With DFT-r2SCAN, we obtain for Al₂GaSc₂ in P4/mbm, no. 127 a volume of 19.1 Å³ per atom. With DFT-r2SCAN, we obtain for VThN₃ in P1, no. 1 a volume of 11.9 Å³ per atom. With r²SCAN+U+rVV10, we obtain for TiPbRbCl₆ in P1, no. 1 a volume of 26.4 Å³ per atom. With DFT-r2SCAN, we obtain for Rh₃NaRb₂F₁₂ in R-3m, no. 166 a volume of 16.0 Å³ per atom. Calculations on Pt₂Sr₃P₄ in C2/m, no. 12 with DFT-r2SCAN yield a volume of 21.6 Å³ per atom. Calculations on Mo₂PuLi₂O₁₀ in P-1, no. 2 with r²SCAN+U yield a volume of 15.1 Å³ per atom. As measured, C6H13Cl2NO2PtS (P-1) has a volume of 11.41 Å³/atom (296 K, diffraction). Calculations on C₆H₁₃Cl₂NO₂PtS in P-1, no. 2 with r²SCAN+rVV10 yield a volume of 10.7 Å³ per atom. With DFT-r2SCAN, we obtain for NbTaTi₂ in P4/mmm, no. 123 a volume of 17.7 Å³ per atom. With DFT-r2SCAN, we obtain for Ga₂CuTi₂ in P4/mbm, no. 127 a volume of 15.3 Å³ per atom. Experimentally, C5H3BrO2 (P21/c) has a volume of 12.53 Å³/atom (173 K, diffraction). Calculations on C₅H₃BrO₂ in P2₁/c, no. 14 with r²SCAN+rVV10 yield a volume of 11.8 Å³ per atom. Calculations on LiInHfCl6 in P-31c with r²SCAN+rVV10 yield a volume of 27.4 Å³ per atom. With r²SCAN+rVV10, we obtain for Rb2CuP in Cmcm a volume of 28.4 Å³ per atom. Calculations on CaSrH₂Cl₂ in P4mm, no. 99 with DFT-r2SCAN yield a volume of 18.1 Å³ per atom. With r²SCAN+rVV10, we obtain for Bi₄Th₃Ce in Cmmm, no. 65 a volume of 34.0 Å³ per atom. Calculations on RuMnNbTa in P4mm, no. 99 with DFT-r2SCAN yield a volume of 14.9 Å³ per atom. With DFT-r2SCAN, we obtain for Sc4NiSi8 in Pmm2 a volume of 16.2 Å³ per atom.